Relaxed structures from a DFT study of interstitial Ti in Dy2O3 (Ia-3)

They can include metastable forms and reference structures, such as a clean host or a free molecule. Learned potentials proposed many of the starting structures, and made any amorphous part.

A periodic cell (Dy32O48Ti, net moment 2 μB), relaxed in DD-RSH-CAM:
81
Lattice="0 0 -10.5989 0 10.5989 0 10.5989 0 0" pbc="T T T"
Dy 2.669 2.99 -10.584
Dy 5.303 5.304 -10.583
Dy 10.596 5.287 -10.576
Dy 10.558 10.592 -10.568
O 3.821 1.368 -9.559
O 6.791 3.909 -9.583
O 1.515 6.66 -9.54
O 9.04 9.202 -9.453
O 4.214 9.089 -9.252
O 6.67 1.022 -9.212
O 9.539 1.524 -9.208
O 1.062 3.8 -9.217
O 6.447 6.842 -9.207
O 3.949 4.262 -9.087
O 9.202 6.445 -9.094
O 1.375 9.573 -9.117
Dy 5.357 2.587 -8.251
Dy 0.115 7.957 -8.268
Dy 2.981 0.023 -7.96
Dy 7.62 5.181 -7.957
Ti 7.957 7.958 -7.952
Dy 2.325 5.268 -7.933
Dy 8.212 0.221 -7.847
Dy 0.032 2.639 -7.586
Dy 5.155 7.934 -7.624
O 6.701 9.394 -6.864
O 1.377 1.016 -6.786
O 9.231 4.219 -6.814
O 3.901 6.329 -6.765
O 4.173 1.521 -6.688
O 6.295 3.89 -6.675
O 1.073 6.804 -6.652
O 9.447 9.101 -6.696
O 6.815 6.709 -6.439
O 3.797 9.247 -6.361
O 9.23 1.402 -6.254
O 1.489 3.927 -6.332
Dy 5.384 0.078 -5.402
Dy 7.892 2.939 -5.356
Dy 2.644 2.305 -5.283
Dy 5.311 5.321 -5.293
Dy 10.571 5.294 -5.311
Dy 2.658 7.614 -5.273
Dy 0.016 10.571 -5.295
Dy 7.945 8.265 -5.176
O 3.807 3.942 -4.255
O 6.803 1.386 -4.191
O 9.095 6.649 -4.215
O 1.511 9.211 -4.226
O 1.044 1.471 -3.915
O 9.551 3.784 -3.936
O 4.25 6.804 -3.918
O 6.325 9.136 -3.94
O 3.942 1.044 -3.828
O 6.668 4.249 -3.818
O 1.373 6.33 -3.807
O 9.24 9.532 -3.776
Dy 5.292 2.65 -2.992
Dy 0.023 7.931 -2.979
Dy 7.605 0.019 -2.652
Dy 8.294 5.244 -2.661
Dy 2.312 0.012 -2.647
Dy 2.991 5.292 -2.643
Dy 0.003 2.642 -2.307
Dy 5.281 7.963 -2.329
O 9.226 1.04 -1.488
O 1.371 4.257 -1.478
O 6.665 6.34 -1.526
O 3.909 9.539 -1.508
O 6.329 1.491 -1.385
O 4.265 3.82 -1.359
O 9.586 6.756 -1.389
O 1.016 9.108 -1.36
O 6.791 9.226 -1.092
O 1.485 1.364 -1.016
O 9.115 3.921 -1.035
O 3.806 6.674 -1.042
Dy 7.966 7.619 -0.142
Dy 7.936 2.297 -0.023
Dy 2.636 8.29 -0.025
Dy 5.298 10.586 -0.013

A periodic cell (Dy32O48Ti, charge -1, net moment 3 μB), relaxed in DD-RSH-CAM with forces of up to 0.17 eV/Å left:
81
Lattice="0 0 -10.5989 0 10.5989 0 10.5989 0 0" pbc="T T T"
Dy 5.284 -0.001 -10.581
Dy 0.004 5.273 -10.571
Dy 5.345 5.34 -10.582
O 6.805 3.937 -9.564
O 3.791 1.391 -9.535
O 1.514 6.641 -9.526
O 9.026 9.2 -9.404
O 9.543 1.497 -9.254
O 1.084 3.774 -9.219
O 9.178 6.435 -9.195
O 6.428 6.869 -9.206
O 4.195 9.11 -9.229
O 6.642 1.095 -9.097
O 3.95 4.28 -9.112
O 1.347 9.559 -9.11
Dy 5.291 2.677 -8.285
Dy 0.064 7.89 -8.226
Dy 2.969 0.014 -7.96
Ti 7.926 7.96 -7.976
Dy 8.274 0.149 -7.933
Dy 7.672 5.242 -7.9
Dy 2.331 5.267 -7.925
Dy 0.036 2.634 -7.616
Dy 5.146 7.931 -7.613
O 6.687 9.465 -6.851
O 1.393 1.051 -6.794
O 9.232 4.136 -6.821
O 3.913 6.298 -6.753
O 4.266 1.499 -6.67
O 1.173 6.818 -6.66
O 9.481 9.178 -6.734
O 6.36 3.794 -6.648
O 6.711 6.715 -6.426
O 9.139 1.39 -6.32
O 1.479 3.935 -6.345
O 3.772 9.235 -6.335
Dy 10.493 5.418 -5.388
Dy 2.653 2.323 -5.298
Dy 7.969 2.959 -5.268
Dy 5.315 5.3 -5.285
Dy 0.01 10.59 -5.321
Dy 5.329 10.579 -5.303
Dy 2.644 7.602 -5.227
Dy 8.003 8.235 -5.247
O 6.812 1.336 -4.255
O 3.811 3.924 -4.244
O 1.49 9.238 -4.241
O 9.06 6.678 -4.127
O 1.057 1.499 -3.94
O 9.551 3.822 -3.943
O 4.261 6.771 -3.908
O 6.328 9.075 -3.922
O 9.236 9.588 -3.901
O 3.94 1.03 -3.819
O 6.674 4.227 -3.793
O 1.346 6.363 -3.794
Dy 5.313 2.623 -2.989
Dy 10.547 8 -2.922
Dy 2.31 0.007 -2.644
Dy 8.31 5.246 -2.63
Dy 2.97 5.301 -2.647
Dy 7.656 10.521 -2.601
Dy 0.011 2.658 -2.327
Dy 5.269 7.961 -2.301
O 9.213 1.12 -1.528
O 1.384 4.241 -1.48
O 6.686 6.36 -1.527
O 3.911 9.567 -1.485
O 6.341 1.474 -1.368
O 4.287 3.815 -1.367
O 9.655 6.652 -1.398
O 1.114 9.097 -1.376
O 1.471 1.359 -1.044
O 9.123 3.905 -1.018
O 3.804 6.667 -1.032
O 6.676 9.231 -1.032
Dy 8.057 7.683 -0.229
Dy 10.492 10.494 -0.071
Dy 7.938 2.32 -0.019
Dy 2.66 2.985 -0.016
Dy 2.629 8.284 -0.002

A periodic cell (Dy32O48Ti, charge -2), relaxed in DD-RSH-CAM with forces of up to 0.10 eV/Å left:
81
Lattice="0 0 -10.5989 0 10.5989 0 10.5989 0 0" pbc="T T T"
Dy 5.314 5.329 -10.578
Dy 10.58 5.312 -10.567
Dy 10.57 10.577 -10.584
Dy 5.366 10.532 -10.531
O 3.818 1.376 -9.554
O 6.777 3.918 -9.606
O 1.526 6.637 -9.562
O 9.139 9.195 -9.499
O 9.562 1.524 -9.26
O 1.054 3.783 -9.221
O 6.401 6.76 -9.196
O 4.164 9.104 -9.239
O 6.657 1.133 -9.103
O 3.922 4.259 -9.115
O 9.193 6.398 -9.15
O 1.38 9.606 -9.119
Dy 5.293 2.678 -8.295
Dy 0.052 7.915 -8.249
Dy 2.978 0.018 -7.96
Dy 8.257 0.059 -7.97
Ti 7.946 7.951 -7.951
Dy 7.648 5.247 -7.916
Dy 2.32 5.278 -7.936
Dy 0.01 2.62 -7.602
Dy 5.237 7.97 -7.639
O 1.379 1.037 -6.78
O 9.239 4.15 -6.799
O 3.918 6.286 -6.774
O 6.7 9.497 -6.761
O 4.247 1.513 -6.677
O 1.149 6.797 -6.66
O 9.498 9.15 -6.705
O 6.336 3.773 -6.636
O 6.745 6.705 -6.397
O 9.124 1.38 -6.288
O 1.479 3.924 -6.343
O 3.772 9.259 -6.334
Dy 10.514 5.381 -5.384
Dy 2.645 2.313 -5.293
Dy 7.962 2.977 -5.278
Dy 5.329 5.317 -5.311
Dy 2.677 7.601 -5.289
Dy 5.319 10.582 -5.328
Dy 10.586 10.566 -5.317
Dy 7.98 8.247 -5.247
O 6.782 1.376 -4.26
O 3.806 3.925 -4.251
O 1.516 9.22 -4.244
O 9.1 6.657 -4.15
O 1.047 1.49 -3.926
O 9.553 3.819 -3.925
O 4.259 6.781 -3.92
O 6.292 9.12 -3.919
O 3.926 1.046 -3.807
O 6.676 4.244 -3.785
O 1.373 6.345 -3.82
O 9.261 9.56 -3.772
Dy 5.294 2.645 -2.986
Dy 0.02 7.935 -2.978
Dy 7.603 0.006 -2.678
Dy 2.983 5.294 -2.653
Dy 2.312 0.004 -2.645
Dy 8.294 5.287 -2.62
Dy 0.004 2.652 -2.315
Dy 5.279 7.96 -2.321
O 9.221 1.05 -1.512
O 1.372 4.25 -1.492
O 6.637 6.336 -1.526
O 3.923 9.552 -1.48
O 6.343 1.48 -1.375
O 4.253 3.808 -1.373
O 9.608 6.772 -1.38
O 1.04 9.113 -1.376
O 3.784 6.677 -1.052
O 6.794 9.241 -1.134
O 1.492 1.372 -1.046
O 9.117 3.919 -1.038
Dy 7.928 7.641 -0.06
Dy 7.937 2.321 -0.019
Dy 2.654 2.986 -0.006
Dy 2.622 8.294 -0.005

A periodic cell (Dy32O48Ti, charge -2, net moment 4 μB), relaxed in DD-RSH-CAM with forces of up to 0.14 eV/Å left:
81
Lattice="0 0 -10.5989 0 10.5989 0 10.5989 0 0" pbc="T T T"
Dy 2.676 2.978 -10.592
Dy 5.352 5.328 -10.562
Dy 10.596 5.258 -10.569
O 6.827 3.929 -9.563
O 3.807 1.379 -9.534
O 1.509 6.634 -9.525
O 8.986 9.207 -9.406
O 6.654 1.043 -9.204
O 9.53 1.508 -9.23
O 1.095 3.774 -9.216
O 9.178 6.438 -9.22
O 6.422 6.875 -9.201
O 4.183 9.103 -9.238
O 3.971 4.267 -9.087
O 1.335 9.55 -9.106
Dy 5.372 2.612 -8.238
Dy 0.04 7.882 -8.21
Dy 2.96 0.017 -7.96
Ti 7.925 7.969 -7.989
Dy 2.338 5.259 -7.923
Dy 7.671 5.265 -7.886
Dy 8.218 0.231 -7.846
Dy 0.044 2.626 -7.608
Dy 5.133 7.929 -7.612
O 6.691 9.407 -6.892
O 1.4 1.046 -6.793
O 9.222 4.128 -6.843
O 4.192 1.521 -6.681
O 6.309 3.9 -6.654
O 3.896 6.309 -6.741
O 1.169 6.821 -6.659
O 9.475 9.209 -6.737
O 6.692 6.731 -6.411
O 9.246 1.41 -6.257
O 1.47 3.943 -6.338
O 3.786 9.254 -6.343
Dy 5.407 0.061 -5.38
Dy 10.471 5.406 -5.395
Dy 2.649 2.326 -5.289
Dy 7.899 2.918 -5.341
Dy 5.31 5.322 -5.271
Dy 8.016 8.221 -5.262
Dy 0.038 10.576 -5.323
Dy 2.646 7.618 -5.234
O 6.829 1.352 -4.168
O 3.797 3.937 -4.233
O 1.505 9.228 -4.218
O 9.059 6.675 -4.122
O 9.541 3.803 -3.959
O 1.067 1.489 -3.927
O 4.236 6.788 -3.899
O 6.339 9.089 -3.947
O 9.246 9.583 -3.902
O 3.954 1.045 -3.829
O 6.663 4.228 -3.802
O 1.344 6.355 -3.803
Dy 5.311 2.629 -2.981
Dy 10.55 7.998 -2.923
Dy 2.323 0.01 -2.645
Dy 8.308 5.227 -2.647
Dy 2.968 5.303 -2.638
Dy 7.657 10.516 -2.607
Dy 0.009 2.652 -2.33
Dy 5.279 7.959 -2.318
O 9.221 1.106 -1.523
O 1.389 4.234 -1.476
O 6.689 6.348 -1.528
O 3.904 9.543 -1.501
O 6.331 1.472 -1.377
O 4.284 3.819 -1.353
O 9.669 6.637 -1.409
O 1.104 9.103 -1.367
O 1.482 1.356 -1.036
O 9.124 3.898 -1.03
O 3.81 6.665 -1.022
O 6.677 9.216 -1.049
Dy 8.073 7.686 -0.245
Dy 7.937 2.303 -0.027
Dy 2.62 8.276 -0.001
Dy 10.48 10.501 -0.036
Dy 5.281 10.589 -0.003

A periodic cell (Dy32O48Ti, charge -1, net moment 3 μB), relaxed in HSE06:
81
Lattice="0 0 -10.5989 0 10.5989 0 10.5989 0 0" pbc="T T T"
Dy 0.001 5.272 -10.57
Dy 5.344 5.342 -10.581
Dy 5.286 10.596 -10.58
O 6.807 3.939 -9.567
O 3.792 1.39 -9.539
O 1.516 6.639 -9.531
O 9.02 9.2 -9.409
O 9.543 1.504 -9.256
O 1.08 3.773 -9.22
O 9.179 6.432 -9.194
O 6.428 6.872 -9.207
O 4.198 9.108 -9.229
O 6.641 1.094 -9.094
O 3.949 4.283 -9.11
O 1.344 9.561 -9.11
Dy 5.289 2.679 -8.285
Dy 0.066 7.888 -8.224
Dy 2.965 0.015 -7.963
Ti 7.931 7.954 -7.972
Dy 8.278 0.154 -7.933
Dy 7.673 5.24 -7.895
Dy 2.327 5.266 -7.926
Dy 0.039 2.629 -7.616
Dy 5.143 7.93 -7.611
O 6.687 9.465 -6.855
O 1.393 1.049 -6.795
O 9.237 4.14 -6.821
O 3.912 6.291 -6.755
O 4.268 1.5 -6.67
O 1.165 6.818 -6.658
O 9.485 9.177 -6.73
O 6.357 3.789 -6.644
O 6.713 6.712 -6.421
O 9.136 1.394 -6.313
O 1.479 3.936 -6.339
O 3.769 9.239 -6.334
Dy 10.493 5.416 -5.388
Dy 2.652 2.321 -5.297
Dy 7.968 2.964 -5.264
Dy 5.317 5.302 -5.282
Dy 0.014 10.588 -5.323
Dy 5.328 10.579 -5.305
Dy 2.645 7.602 -5.232
Dy 8.005 8.235 -5.244
O 6.813 1.336 -4.257
O 3.81 3.925 -4.248
O 1.494 9.237 -4.242
O 9.062 6.675 -4.134
O 1.054 1.501 -3.941
O 9.558 3.822 -3.942
O 4.261 6.775 -3.909
O 6.325 9.077 -3.924
O 9.238 9.594 -3.895
O 3.943 1.027 -3.818
O 6.672 4.229 -3.788
O 1.346 6.358 -3.796
Dy 5.311 2.625 -2.988
Dy 10.548 8.002 -2.929
Dy 2.309 0.008 -2.646
Dy 8.31 5.249 -2.63
Dy 2.972 5.298 -2.648
Dy 7.654 10.522 -2.601
Dy 0.014 2.658 -2.323
Dy 5.271 7.96 -2.301
O 9.214 1.114 -1.532
O 1.384 4.245 -1.48
O 6.684 6.356 -1.529
O 3.911 9.569 -1.487
O 6.337 1.475 -1.369
O 4.286 3.813 -1.363
O 9.661 6.657 -1.402
O 1.109 9.095 -1.375
O 1.474 1.356 -1.043
O 9.12 3.906 -1.018
O 3.801 6.667 -1.032
O 6.683 9.231 -1.031
Dy 8.058 7.679 -0.234
Dy 10.494 10.501 -0.066
Dy 7.937 2.318 -0.022
Dy 2.657 2.983 -0.013
Dy 2.629 8.285 0.001

A periodic cell (Dy32O48Ti, charge -2, net moment 2 μB), relaxed in HSE06:
81
Lattice="0 0 -10.5989 0 10.5989 0 10.5989 0 0" pbc="T T T"
Dy 2.678 2.978 -10.591
Dy 5.351 5.329 -10.563
Dy 10.595 5.256 -10.566
O 6.829 3.929 -9.567
O 3.807 1.378 -9.538
O 1.513 6.632 -9.529
O 8.981 9.211 -9.411
O 6.653 1.035 -9.206
O 9.534 1.514 -9.23
O 1.095 3.771 -9.217
O 9.181 6.438 -9.212
O 6.425 6.883 -9.209
O 4.19 9.101 -9.241
O 3.974 4.269 -9.084
O 1.336 9.555 -9.104
Dy 5.375 2.607 -8.237
Dy 0.048 7.886 -8.215
Dy 2.964 0.018 -7.964
Ti 7.929 7.97 -7.987
Dy 2.34 5.259 -7.924
Dy 7.667 5.26 -7.89
Dy 8.216 0.241 -7.84
Dy 0.048 2.627 -7.604
Dy 5.128 7.926 -7.611
O 6.689 9.409 -6.898
O 1.402 1.041 -6.794
O 9.224 4.137 -6.843
O 4.193 1.523 -6.678
O 6.303 3.901 -6.653
O 3.896 6.306 -6.741
O 1.16 6.822 -6.656
O 9.473 9.203 -6.735
O 6.701 6.73 -6.413
O 9.249 1.413 -6.251
O 1.473 3.946 -6.334
O 3.781 9.255 -6.342
Dy 5.407 0.06 -5.383
Dy 10.475 5.403 -5.392
Dy 2.649 2.328 -5.288
Dy 7.895 2.917 -5.344
Dy 5.312 5.327 -5.27
Dy 8.014 8.226 -5.255
Dy 0.039 10.575 -5.323
Dy 2.645 7.616 -5.231
O 6.828 1.351 -4.169
O 3.797 3.94 -4.236
O 1.508 9.229 -4.217
O 9.058 6.67 -4.13
O 9.545 3.8 -3.961
O 1.066 1.489 -3.929
O 4.238 6.791 -3.897
O 6.336 9.089 -3.948
O 9.248 9.586 -3.895
O 3.954 1.044 -3.828
O 6.66 4.229 -3.802
O 1.339 6.353 -3.798
Dy 5.31 2.629 -2.98
Dy 10.547 7.998 -2.924
Dy 2.322 0.012 -2.644
Dy 8.307 5.223 -2.648
Dy 2.966 5.302 -2.639
Dy 7.654 10.516 -2.607
Dy 0.01 2.649 -2.332
Dy 5.279 7.962 -2.317
O 9.223 1.099 -1.523
O 1.385 4.235 -1.477
O 6.686 6.344 -1.535
O 3.903 9.545 -1.504
O 6.327 1.474 -1.376
O 4.285 3.818 -1.352
O 9.672 6.636 -1.409
O 1.097 9.101 -1.364
O 1.482 1.354 -1.03
O 9.124 3.896 -1.029
O 3.807 6.664 -1.023
O 6.679 9.22 -1.045
Dy 8.071 7.682 -0.251
Dy 7.936 2.299 -0.028
Dy 2.622 8.278 0
Dy 10.48 10.502 -0.032
Dy 5.276 10.591 -0.008

A periodic cell (Dy32O48Ti, charge +3, net moment 1 μB), relaxed in HSE06:
81
Lattice="0 0 -10.5989 0 10.5989 0 10.5989 0 0" pbc="T T T"
Dy 5.302 0.008 -10.591
Dy 0.041 5.291 -10.567
O 3.804 1.389 -9.562
O 6.755 3.936 -9.622
O 1.521 6.676 -9.513
O 8.782 9.158 -9.293
O 9.531 1.512 -9.209
O 1.068 3.8 -9.2
O 6.551 6.984 -9.193
O 4.197 9.099 -9.247
O 6.642 1.115 -9.073
O 3.937 4.311 -9.12
O 1.332 9.611 -9.114
O 9.183 6.532 -8.909
Dy 5.244 2.681 -8.296
Dy 0.2 7.964 -8.216
Dy 2.979 0.042 -7.963
Dy 7.678 5.06 -8.002
Dy 8.233 0.253 -7.877
Dy 2.333 5.271 -7.916
Ti 7.955 7.956 -7.94
Dy 5.112 7.947 -7.664
Dy 0.068 2.632 -7.583
O 6.728 9.379 -6.97
O 1.374 1.002 -6.76
O 9.269 4.198 -6.806
O 3.979 6.301 -6.766
O 4.244 1.513 -6.679
O 6.379 3.801 -6.67
O 9.359 8.927 -6.686
O 1.115 6.813 -6.633
O 7.129 6.754 -6.587
O 3.791 9.235 -6.367
O 9.155 1.377 -6.257
O 1.508 3.924 -6.318
Dy 5.27 0.022 -5.313
Dy 2.648 2.302 -5.281
Dy 7.983 2.998 -5.251
Dy 0.01 5.305 -5.289
Dy 5.313 5.255 -5.27
Dy 0.025 10.583 -5.252
Dy 2.689 7.605 -5.246
Dy 7.944 8.27 -5.048
O 6.785 1.375 -4.299
O 3.844 3.937 -4.277
O 9.103 6.653 -4.179
O 1.523 9.216 -4.229
O 1.028 1.475 -3.914
O 9.578 3.815 -3.906
O 4.315 6.779 -3.932
O 6.287 9.145 -3.932
O 3.937 1.028 -3.819
O 6.694 4.251 -3.787
O 1.397 6.332 -3.803
O 9.245 9.539 -3.753
Dy 5.302 2.647 -2.99
Dy 0.058 7.926 -2.969
Dy 7.598 0.063 -2.662
Dy 2.307 0.014 -2.633
Dy 3.005 5.299 -2.647
Dy 8.313 5.25 -2.618
Dy 0.01 2.666 -2.29
Dy 5.253 7.986 -2.312
O 9.216 1.062 -1.493
O 1.375 4.285 -1.462
O 6.666 6.373 -1.528
O 3.914 9.579 -1.478
O 6.332 1.498 -1.375
O 4.284 3.838 -1.366
O 9.623 6.766 -1.348
O 0.997 9.132 -1.348
O 3.788 6.696 -1.051
O 6.808 9.259 -1.102
O 1.468 1.376 -1.004
O 9.126 3.938 -0.982
Dy 7.967 7.642 -0.233
Dy 10.597 0.059 -0.011
Dy 7.928 2.316 -0.029
Dy 2.664 3.011 0
Dy 5.286 5.329 -0.028
Dy 2.622 8.307 -0.035

A periodic cell (Dy32O48Ti, charge -1, net moment 1 μB), relaxed in DD-RSH-CAM:
81
Lattice="0 0 -10.5989 0 10.5989 0 10.5989 0 0" pbc="T T T"
Dy 5.309 5.321 -10.586
Dy 10.586 5.313 -10.575
Dy 10.581 10.584 -10.588
Dy 5.38 10.516 -10.518
O 3.823 1.368 -9.554
O 6.787 3.922 -9.581
O 1.518 6.644 -9.554
O 9.142 9.194 -9.49
O 9.545 1.515 -9.247
O 1.052 3.787 -9.225
O 6.416 6.748 -9.187
O 4.155 9.092 -9.236
O 6.666 1.147 -9.088
O 3.925 4.261 -9.118
O 9.184 6.408 -9.138
O 1.376 9.594 -9.115
Dy 5.276 2.674 -8.292
Dy 0.074 7.922 -8.243
Dy 2.976 0.019 -7.96
Dy 8.257 0.098 -7.973
Ti 7.944 7.956 -7.955
Dy 7.645 5.204 -7.919
Dy 2.325 5.277 -7.935
Dy 0.026 2.623 -7.605
Dy 5.22 7.97 -7.65
O 1.376 1.034 -6.778
O 9.229 4.137 -6.813
O 3.926 6.299 -6.779
O 6.709 9.49 -6.76
O 4.248 1.51 -6.672
O 6.353 3.783 -6.65
O 1.156 6.808 -6.664
O 9.48 9.149 -6.712
O 6.753 6.704 -6.411
O 9.114 1.372 -6.312
O 1.474 3.93 -6.347
O 3.78 9.251 -6.343
Dy 10.505 5.393 -5.392
Dy 2.641 2.317 -5.294
Dy 7.963 2.972 -5.271
Dy 5.317 5.311 -5.307
Dy 2.676 7.604 -5.282
Dy 5.312 10.581 -5.32
Dy 10.59 10.574 -5.31
Dy 7.985 8.247 -5.223
O 6.781 1.372 -4.263
O 3.81 3.925 -4.254
O 1.509 9.224 -4.245
O 9.092 6.665 -4.138
O 1.042 1.488 -3.927
O 9.55 3.822 -3.931
O 4.265 6.778 -3.924
O 6.308 9.11 -3.928
O 3.926 1.043 -3.811
O 6.673 4.242 -3.789
O 1.369 6.346 -3.822
O 9.253 9.551 -3.78
Dy 5.293 2.64 -2.982
Dy 0.023 7.933 -2.972
Dy 7.606 0.013 -2.677
Dy 2.98 5.294 -2.657
Dy 2.316 0.005 -2.643
Dy 8.291 5.28 -2.621
Dy 0.004 2.658 -2.318
Dy 5.276 7.961 -2.324
O 9.224 1.053 -1.51
O 1.371 4.255 -1.487
O 6.644 6.344 -1.519
O 3.929 9.554 -1.477
O 6.343 1.476 -1.368
O 4.255 3.81 -1.371
O 9.591 6.783 -1.367
O 1.036 9.117 -1.372
O 3.789 6.672 -1.051
O 6.802 9.234 -1.148
O 1.488 1.373 -1.045
O 9.117 3.923 -1.033
Dy 7.917 7.644 -0.08
Dy 7.936 2.322 -0.027
Dy 2.656 2.982 -0.005
Dy 2.623 8.292 -0.013

A periodic cell (Dy32O48Ti, atomic moments summing to 2 μB), relaxed in r2SCAN with forces of up to 0.21 eV/Å left:
81
Lattice="0 0 -10.5989 0 10.5989 0 10.5989 0 0" pbc="T T T"
Dy 10.56 0.001 -10.57
Dy 2.668 2.991 -10.585
Dy 0.007 5.291 -10.584
Dy 5.303 5.301 -10.589
O 3.819 1.37 -9.561
O 6.789 3.904 -9.584
O 1.523 6.661 -9.546
O 9.04 9.205 -9.454
O 4.214 9.094 -9.254
O 6.669 1.026 -9.215
O 9.535 1.532 -9.208
O 1.06 3.802 -9.22
O 6.448 6.845 -9.211
O 3.949 4.267 -9.092
O 9.207 6.446 -9.095
O 1.378 9.583 -9.123
Dy 5.345 2.587 -8.252
Dy 0.134 7.958 -8.269
Dy 2.982 0.027 -7.959
Dy 7.617 5.173 -7.954
Ti 7.956 7.959 -7.952
Dy 2.322 5.266 -7.934
Dy 8.213 0.23 -7.845
Dy 0.042 2.639 -7.587
Dy 5.137 7.933 -7.62
O 6.696 9.396 -6.862
O 1.377 1.014 -6.783
O 9.231 4.213 -6.811
O 3.897 6.319 -6.758
O 4.178 1.518 -6.684
O 6.299 3.88 -6.674
O 9.447 9.101 -6.691
O 1.074 6.8 -6.65
O 6.814 6.707 -6.437
O 3.785 9.244 -6.361
O 9.235 1.406 -6.255
O 1.488 3.924 -6.33
Dy 5.369 0.07 -5.39
Dy 2.647 2.304 -5.282
Dy 7.894 2.937 -5.342
Dy 5.312 5.312 -5.292
Dy 10.575 5.291 -5.306
Dy 2.656 7.611 -5.265
Dy 0.017 10.575 -5.29
Dy 7.944 8.267 -5.155
O 3.808 3.941 -4.254
O 6.796 1.382 -4.199
O 9.1 6.646 -4.216
O 1.508 9.213 -4.231
O 1.044 1.472 -3.913
O 9.558 3.785 -3.932
O 4.255 6.798 -3.921
O 6.32 9.134 -3.934
O 3.936 1.05 -3.822
O 6.669 4.25 -3.816
O 1.375 6.326 -3.806
O 9.243 9.537 -3.771
Dy 5.294 2.648 -2.994
Dy 0.029 7.93 -2.982
Dy 7.599 0.02 -2.654
Dy 8.298 5.244 -2.661
Dy 2.311 0.007 -2.649
Dy 2.995 5.296 -2.643
Dy 0.004 2.644 -2.304
Dy 5.274 7.963 -2.328
O 9.225 1.039 -1.489
O 1.376 4.258 -1.48
O 6.662 6.336 -1.532
O 3.909 9.544 -1.509
O 6.325 1.491 -1.388
O 4.267 3.819 -1.36
O 9.595 6.754 -1.394
O 1.011 9.111 -1.359
O 6.785 9.227 -1.09
O 1.485 1.366 -1.018
O 9.119 3.923 -1.031
O 3.807 6.673 -1.038
Dy 7.967 7.614 -0.163
Dy 7.934 2.298 -0.035
Dy 2.638 8.296 -0.032
Dy 5.293 10.592 -0.019

A periodic cell (Dy32O48Ti, charge +3, net moment 1 μB), relaxed in DD-RSH-CAM:
81
Lattice="0 0 -10.5989 0 10.5989 0 10.5989 0 0" pbc="T T T"
O 1.465 6.649 -9.62
O 9.117 9.204 -9.574
O 6.807 3.911 -9.532
O 3.626 1.392 -9.356
O 9.496 1.502 -9.267
O 6.677 0.962 -9.156
O 1.238 3.609 -9.179
O 6.363 6.79 -9.217
O 4.241 9.058 -9.245
O 9.237 6.286 -9.127
O 1.356 9.479 -9.105
O 3.852 3.988 -8.778
Dy 10.554 7.92 -8.31
Dy 5.55 2.581 -8.233
Ti 2.656 2.64 -7.955
Dy 2.341 5.53 -7.965
Dy 8.296 10.55 -7.981
Dy 7.616 5.33 -7.93
Dy 2.972 10.35 -7.945
Dy 10.361 2.7 -7.677
Dy 5.358 7.959 -7.6
O 1.461 1.293 -7.133
O 9.234 4.319 -6.754
O 3.957 6.401 -6.805
O 6.674 9.593 -6.784
O 4.075 1.672 -6.732
O 1.073 6.821 -6.666
O 9.549 9.09 -6.693
O 6.416 3.779 -6.643
O 1.687 3.889 -6.554
O 9.105 1.37 -6.379
O 6.795 6.676 -6.336
O 3.848 9.23 -6.291
Dy 5.322 0.01 -5.27
Dy 0.026 5.327 -5.287
Dy 5.308 5.292 -5.301
Dy 2.683 7.612 -5.256
Dy 7.947 8.287 -5.301
Dy 10.552 10.568 -5.308
Dy 7.979 2.995 -5.246
Dy 2.649 2.363 -5.112
O 9.138 6.666 -4.279
O 1.479 9.231 -4.31
O 6.808 1.38 -4.244
O 3.803 3.945 -4.195
O 1.005 1.465 -3.979
O 9.606 3.82 -3.937
O 4.276 6.776 -3.914
O 6.332 9.12 -3.936
O 3.936 1.068 -3.795
O 6.689 4.259 -3.805
O 1.397 6.35 -3.793
O 9.235 9.571 -3.843
Dy 5.342 2.662 -2.978
Dy 0.001 7.945 -3.003
Dy 8.309 5.298 -2.663
Dy 2.307 10.548 -2.688
Dy 3.006 5.331 -2.624
Dy 7.603 10.582 -2.649
Dy 10.57 2.618 -2.334
Dy 5.312 7.934 -2.309
O 9.223 1.021 -1.506
O 1.376 4.213 -1.517
O 6.677 6.308 -1.468
O 3.916 9.529 -1.519
O 6.306 1.46 -1.374
O 9.58 6.76 -1.376
O 1.037 9.103 -1.398
O 4.308 3.816 -1.333
O 1.51 1.336 -1.116
O 9.104 3.901 -1.067
O 3.834 6.649 -1.002
O 6.773 9.213 -1.033
Dy 2.664 2.918 -0.2
Dy 7.933 2.285 -0.065
Dy 2.629 8.268 -0.056
Dy 5.36 5.311 -0.003
Dy 10.59 5.271 -0.041
Dy 7.964 7.593 -0.011
Dy 0.005 10.587 -0.011
Dy 5.287 10.552 -0.025
